First-principles data

| crystal | case | measured | functional | remark | volume per atom [Å^3/atom] |
|---|---|---|---|---|---|
| gray Se | -3% isotropic strain within the (0001) plane | unstrained Se (P3221): volume = 27.10 Å³/atom (diffraction) | LDA | doubtful: it relaxed to a cell whose proportions differ from the given one's by over 8% | 22 |